Calculated properties

monoclinic Ge2BiSb3Te8 [No. 8], isolated sheet, 1-layer; r²SCAN+rVV10 (remark: doubtful); ionisation energy: 4.67 eV
rhombohedral NaLiTa2O6 [No. 155]; r2SCAN meta-GGA; calculated density: 7.183 g/cm3; average nearest-neighbor distance: 2.020 Å; mean nearest-neighbour (NN) distance of lithium for a coordination number of 3: 2.096 Å; mean nearest-neighbour (NN) distance of sodium for a coordination number of 3: 2.252 Å
rhombohedral RuNiGe4 [No. 166], (11-20) surface, 8.1 Å thin film; r2SCAN meta-GGA (remark: doubtful: it includes the strain energy of another functional's geometry); surface energy γ: 1.03 J/m²
trigonal HfSnS4 [No. 164], point defect Bi_Hf, 1/4 substitution; r²SCAN+rVV10; calculated widest DOS gap near the Fermi level EF: 1.112 eV; calculated energy gap between occupied and unoccupied states: 0.000 eV
Bi2Sb2As2Se2Te7, isolated sheet; DFT (PBE) (remark: doubtful); electron affinity (EA): 4.63 eV
211 MAX phase Nb2AlC, neutral point defect Al_C, -0.75% biaxial epitaxial strain on (0001) (ordered-phase indexing), 32-atom simulation cell; DFT (PBE); average outward relaxation of the first-neighbor shell around the defect: 0.184 Å; greatest distance moved by any host atom: 0.190 Å
hcp rhodium metal, (0001) surface, 15.2 Å thin film; DFT (PBEsol); workfunction: 5.35 eV; vs experimental value: Rh (fcc, Fm-3m): work function = 4.98 eV (298 K)
monoclinic BaSnS2 [No. 14], (010) surface, 18.0 Å thin film; r2SCAN meta-GGA; ionisation energy: 3.80 eV
monoclinic HfSn3O8 [No. 12], neutral point defect V_O (site 3 of 3), simulation box of 36 atoms; DFT (PBE); calculated widest DOS gap near the Fermi level EF: 1.674 eV; calculated energy gap between occupied and unoccupied states: 1.674 eV
RuP, (100) film, about 8 Å thick, with As for the outermost P; DFT (PBEsol); average nearest-neighbor distance: 2.357 Å; thickness excluding van der Waals radii: 7.823 Å; minimum distance d_min from a substitution site to any atom in the rest of the slab: 2.448 Å
In2SbI, isolated sheet; PBE+rVV10L (remark: doubtful); ionisation energy: 4.74 eV
tetragonal GeSiO4 [No. 113], (100) surface, 4.4 Å thin film; HSE06@PBE; ionisation energy: 9.25 eV
rhombohedral Bi3Se4 [No. 166], point defect P_Se (6-fold site), doped with 6.25% phosphorus; PBE+D3(BJ); a-axis lattice constant: 4.268 Å; c-axis length: 37.40 Å; mean distance between the dopant and its 6 nearest neighbours: 2.950 Å; lattice volume change on a per-atom basis: -0.806 %
Co2B [I4/mcm], (101) surface, 7.9 Å film; DFT-LDA; workfunction: 5.10 eV
tetragonal tantalum dioxide [No. 141], (110) surface, 7.1 Å thin film; rev-vdW-DF2 (remark: doubtful); workfunction: 3.96 eV
α-tin; DFT (PBE); volume per atom: 36.8 Å³ per atom; vs experimental value: volume = 34.19 Å³/atom (diffraction)